{"formula": "C13H11N3O", "sg": "P-1, No. 2", "xc": "r²SCAN+rVV10", "effective hole mass along a direction tilted 6° from the normal to the b–c plane [mₑ]": 7.7, "effective mass of holes at 6° to the b-axis [mₑ]": 23, "hole eff. mass (4° from ab-plane normal) [mₑ]": 50}
{"formula": "AgAl5Te8", "sg": "F-43m, No. 216", "xc": "r²SCAN+rVV10", "theoretical VBM–CBM gap [eV]": 0.4}
{"formula": "BaPb2P2", "sg": "R-3m, No. 166", "xc": "HSE06 hybrid DFT", "theoretical direct gap E_g^dir [eV]": 0.40, "theoretical band gap including spin-orbit coupling [eV]": 0.19, "theoretical E_g^dir (with SOC) [eV]": 0.19}
{"formula": "YIn2CrS6", "sg": "R3", "xc": "r²SCAN shifted to the HSE06 gap", "n(0)": 2.71, "high-frequency dielectric constant": 7.37, "real refractive index (589 nm)": 3.01, "long-wavelength Δn": 0.010, "589 nm birefringence": 0.018, "direct absorption onset at α = 1 μm⁻¹ [eV]": 2.67}
{"formula": "Cu4ZnSi", "sg": "Cmcm, No. 63", "xc": "r2SCAN meta-GGA", "spectral width of the hyperbolic regime [eV]": 0.00, "interband ε_2 averaged over 800–2500 nm": 39}
{"formula": "SrRhIrB2", "sg": "I-4m2, No. 119", "xc": "r2SCAN meta-GGA", "plasma frequency ω_p [eV]": 1.88, "Fermi velocity v_F (rms) [×10⁵ m/s]": 4.96, "ρ_0λ product [×10⁻¹⁶ Ω m²]": 73.5, "lowest plasma frequency ω_p [eV]": 1.52, "ħω_p (max) [eV]": 2.04, "ρ_0λ along the best axis [×10⁻¹⁶ Ω m²]": 64.7}
{"formula": "NiRuAs", "sg": "P21/m, No. 11", "case": "99Ru Mössbauer parameters", "xc": "r2SCAN meta-GGA", "average Mössbauer isomer shift (IS) referenced to ruthenium metal [mm/s]": -0.83}
{"formula": "Na2ZnGe2Se6", "sg": "I4/mcm", "xc": "r²SCAN+rVV10", "E above hull [meV/atom]": 8, "cohesive energy of the solid [eV/atom]": 3.29, "density [g/cm³]": 4.32, "measured": "density 4.303 g/cm³ (tetragonal, X-ray density)"}
{"formula": "Na3In2RhO6", "sg": "C2/m, No. 12", "xc": "r²SCAN shifted to the HSE06 gap", "refractive index n for 589 nm light polarised normal to (001)": 1.94, "RI at 589 nm (along a)": 2.10, "refractive index n_b at 589 nm": 2.10}
{"formula": "MnIrO4", "sg": "P21/c", "xc": "r²SCAN+U", "net magnetization [μB/atom]": 0.0}
{"formula": "C6H9NO4", "sg": "P212121, No. 19", "xc": "r²SCAN+rVV10", "average volume per atom [Å3/atom]": 8, "measured": "volume 8.45 Å³/atom (190 K, diffraction)"}
{"formula": "ordered MgTe0.5S0.5", "sg": "R3m, No. 160", "xc": "r²SCAN+rVV10", "V_zz(Te) [×10²¹ V/m²]": 10.7, "tellurium electric field gradient (EFG) asymmetry parameter": 0.00, "V_zz(S) [×10²¹ V/m²]": -2.40, "sulfur electric field gradient (EFG) asymmetry parameter": 0.00, "absolute value of eQV_zz/h at the sulfur nucleus [MHz]": 4.03, "highest nuclear quadrupole resonance frequency of sulfur [MHz]": 2.02}
{"formula": "Fr2NbSCl5", "sg": "I4mm, No. 107", "xc": "r²SCAN+rVV10", "V_zz(Fr) [×10²¹ V/m²]": -5.76, "francium electric field gradient (EFG) asymmetry parameter": 0.07, "V_zz(Nb) [×10²¹ V/m²]": -9.91, "niobium electric field gradient (EFG) asymmetry parameter": 0.00, "absolute value of eQV_zz/h at the niobium nucleus [MHz]": 76.7, "highest nuclear quadrupole resonance frequency of niobium [MHz]": 12.8}
{"formula": "RbLiGeBr4", "sg": "P21/m", "xc": "r²SCAN+SOC", "VB spin splitting [meV]": 0.00, "valence-band spin-splitting coefficient α [eV Å]": 0.00, "CB spin splitting [meV]": 0.00, "k-linear conduction-band spin-splitting coefficient [eV Å]": 0.00}
{"formula": "Ni6SiB2", "sg": "Immm, No. 71", "xc": "r2SCAN meta-GGA", "ΔE_f [eV/atom]": -0.4}
{"formula": "La2Ni5Ga3", "sg": "Ibam, No. 72", "xc": "r2SCAN meta-GGA", "volume-normalized absorption cross section of a small nanosphere in water (400–700 nm) [μm²/μm³]": 19, "volume-normalized absorption cross section of a small nanosphere in water (700–1350 nm) [μm²/μm³]": 4.6}
{"formula": "AlSnO(BO3)", "sg": "Pnma", "xc": "r²SCAN+SOC", "VB spin splitting [meV]": 0.00, "valence-band spin-splitting coefficient α [eV Å]": 0.00, "CB spin splitting [meV]": 0.00, "k-linear conduction-band spin-splitting coefficient [eV Å]": 0.00}
{"formula": "LuOI", "sg": "P4/nmm", "xc": "r²SCAN+rVV10", "electron DOS mass m_de [mₑ]": 4.4, "conduction-band effective DOS at 300 K [per cm³]": 2.3e+20, "energy separation to the next conduction band [eV]": 0.00, "hole mass [mₑ]": 0.65, "hole DOS mass m_dh [mₑ]": 3.6, "valence band effective density of states N_v at 300 K [per cm³]": 1.7e+20}
{"formula": "Sr2Pt4Zn3Ga", "sg": "P-4m2, No. 115", "xc": "r2SCAN meta-GGA", "DOS at E_F with SOC [per eV per atom]": 0.38}
{"formula": "Rh2PtSn", "sg": "P4/mmm, No. 123", "xc": "r2SCAN meta-GGA", "lightness (L*)": 83, "colour parameter a*": -1, "yellowness (b*)": 3, "metric chroma C*_ab": 3}
{"formula": "ordered Ta0.5Nb0.5", "sg": "P21/m, No. 11", "xc": "r2SCAN meta-GGA", "number of 5d electrons per tantalum atom in filled states": 3.9, "occupied Ta 5d band centre relative to E_F [eV]": -1.71, "number of 4d electrons per niobium atom in filled states": 4.3, "occupied Nb 4d band centre relative to E_F [eV]": -1.66}
{"formula": "Mg5PdAu6", "sg": "Immm, No. 71", "xc": "r2SCAN meta-GGA", "R at λ = 450 nm [%]": 73, "R at λ = 550 nm [%]": 76, "R at λ = 633 nm [%]": 75, "R at λ = 650 nm [%]": 76}
{"formula": "Y3AgAu2Zn2In", "sg": "Amm2", "xc": "r2SCAN meta-GGA", "DOS at E_F with SOC [per eV per atom]": 0.55}
{"formula": "Mg4NiO4(OH)2", "sg": "P-3m1, No. 164", "xc": "r²SCAN+U+rVV10 shifted to the HSE06 gap", "direct absorption onset at α = 1 μm⁻¹ [eV]": 5.53, "theoretical onset–gap separation (E_onset − E_gap) [eV]": 0.39, "direct absorption onset at α = 10 μm⁻¹ [eV]": 5.77, "α at 589 nm (direct transitions only) [per μm]": 0.00, "η_max of an ideal 0.5 μm thick solar cell (direct transitions only) [%]": 0.0}